DFT results

According to HSE06+D3, Cl₃F (Cmc2₁) (4 GPa) (remark: without LO-TO splitting) has a maximum zone-center phonon frequency (no LO-TO splitting) of 642 cm^-1.

According to PET-OMat-S (machine-learned potential), Ta₂Nb₃W (R-3m) (remark: without LO-TO splitting) has a maximum zone-center phonon frequency (no LO-TO splitting) of 361 cm^-1.

According to PBEsol, Ta₂Nb₃TiC₆ (P3m1) (remark: without LO-TO splitting) has a maximum zone-center phonon frequency (no LO-TO splitting) of 687 cm^-1.

According to r2SCAN, MoPt (Pmma) (+3.6% [010]/[001] shear strain) (remark: without LO-TO splitting) has a maximum zone-center phonon frequency (no LO-TO splitting) of 225 cm^-1.

At the PBEsol level, SrSO₄ (I4₁/amd) (remark: without LO-TO splitting) shows a maximum zone-center phonon frequency (no LO-TO splitting) of 1090 cm^-1. Experimentally, SrSO4 (Pnma) has a highest zone-centre phonon of 1190 cm⁻¹ (295 K, Raman spectroscopy).

According to HSE06, Na₂InAsI₆ (R3) (remark: without LO-TO splitting) has a maximum zone-center phonon frequency (no LO-TO splitting) of 156 cm^-1.

According to r2SCAN+D3(BJ), Hf₂PtSe₆ (P-3m1) (in the unit cell of Hf₂PtS₆) (remark: without LO-TO splitting) has a maximum zone-center phonon frequency (no LO-TO splitting) of 256 cm^-1.

According to r2SCAN, Sr₅CaO₆ (C2/m) (remark: without LO-TO splitting) has a maximum zone-center phonon frequency (no LO-TO splitting) of 443 cm^-1.

At the r2SCAN level, La2PdZnAs2O2 (P-4m2) (+1.6% uniaxial strain along [100], other dimensions held) (remark: without LO-TO splitting) shows a maximum zone-center phonon frequency (no LO-TO splitting) of 410 cm^-1.

At the PBEsol level, HfTi2In3 (P-3m1) (remark: without LO-TO splitting) shows a maximum zone-center phonon frequency (no LO-TO splitting) of 214 cm^-1.

According to HSE06, ScTe (P63/mmc) (at 4.5 GPa) (remark: without LO-TO splitting) has a maximum zone-center phonon frequency (no LO-TO splitting) of 251 cm^-1.

According to PET-OMat-S (machine-learned potential), Rh₃Zn₂Sb (P-3m1) (+2% uniaxial deformation along [11-20]) (remark: without LO-TO splitting) has a maximum zone-center phonon frequency (no LO-TO splitting) of 195 cm^-1.

At the r2SCAN level, TiSe₂ (Pnma) (remark: doubtful: it relaxed to a cell whose proportions differ from the given one's by over 8%; without LO-TO splitting) shows a maximum zone-center phonon frequency (no LO-TO splitting) of 271 cm^-1.

According to r2SCAN, Pb₅SSe₃Te (I4mm) (remark: without LO-TO splitting) has a maximum zone-center phonon frequency (no LO-TO splitting) of 202 cm^-1.

According to r2SCAN, WMoIrCo (Pmmm) (+2.4% biaxial strain in the (001) plane) (remark: without LO-TO splitting) has a maximum zone-center phonon frequency (no LO-TO splitting) of 205 cm^-1.

According to r2SCAN, AuAgCl6 (R-3) (-1% biaxial strain in the (0001) plane) (remark: without LO-TO splitting) has a maximum zone-center phonon frequency (no LO-TO splitting) of 309 cm^-1.

According to PET-OMat-S (machine-learned potential), Cd₄SnTe₅ (I4/mmm) (remark: without LO-TO splitting) has a maximum zone-center phonon frequency (no LO-TO splitting) of 110 cm^-1.

At the PBEsol level, MnRh₂Ga (Fm-3m) (remark: without LO-TO splitting) shows a maximum zone-center phonon frequency (no LO-TO splitting) of 241 cm^-1.

At the PBEsol level, Hf₄Co (I4/m) (6 GPa) (remark: without LO-TO splitting) shows a maximum zone-center phonon frequency (no LO-TO splitting) of 174 cm^-1.

At the rev-vdW-DF2 level, YHBrI (P6₃mc) (remark: without LO-TO splitting) shows a maximum zone-center phonon frequency (no LO-TO splitting) of 1010 cm^-1.

According to LDA, Zr₂N₂Se (P6₃/mmc) (remark: without LO-TO splitting) has a maximum zone-center phonon frequency (no LO-TO splitting) of 640 cm^-1.

At the MACE-MPA-0 (machine-learned potential) level, Ca₂P₂O₇ (C2/m) (remark: without LO-TO splitting) shows a maximum zone-center phonon frequency (no LO-TO splitting) of 1039 cm^-1.

According to PET-OMat-S+D3(BJ) (machine-learned potential), Zn₂SiO₄-III (remark: without LO-TO splitting) has a maximum zone-center phonon frequency (no LO-TO splitting) of 992 cm^-1.

At the rVV10 level, Zr₂SSe₂Te (Cm) (-1.5% uniaxial deformation along [010]) (remark: without LO-TO splitting) shows a maximum zone-center phonon frequency (no LO-TO splitting) of 288 cm^-1.